Calculated properties

Ag4AuBi (Pmma) by r²SCAN => volume 20.3 Å³/atom
ErCoO3 perovskite by r2SCAN+U => volume 10.0 Å³/atom; vs lab value: volume 10.20 Å³/atom (diffraction)
FePd2Pt8 (C2/m) by r²SCAN => volume 15.0 Å³/atom
Sn3As2Te2S4 (R-3m) by r2SCAN+rVV10 => volume 24.8 Å³/atom
PbInMoF6 (P-31c) by r2SCAN+U => volume 18.4 Å³/atom
GeH3SCl3 (Cm) by r2SCAN+rVV10 => volume 19.6 Å³/atom
RbPbCrCl6 (P312) by r2SCAN+U+rVV10 => volume 31.1 Å³/atom
SrZnAsH (P4/nmm) by r²SCAN => volume 18.9 Å³/atom
NiInBi (F-43m) by r²SCAN => volume 21.6 Å³/atom
SrNi5Sn3 (Cmcm) by r²SCAN => volume 17.9 Å³/atom
Cs2TlPuBr6 (Pmmn) by r2SCAN+U => volume 44.6 Å³/atom
Bi2ScInO6 (R3) by r²SCAN => volume 14.1 Å³/atom
La2NiN2 (I4/mmm) by r²SCAN => volume 17.0 Å³/atom
HfNbMoAl (F-43m) by r²SCAN => volume 17.6 Å³/atom
Sc2SnN (R-3m) by r²SCAN => volume 17.0 Å³/atom
Sn2TaSe6 (C2/m) by r2SCAN+rVV10 => volume 25.9 Å³/atom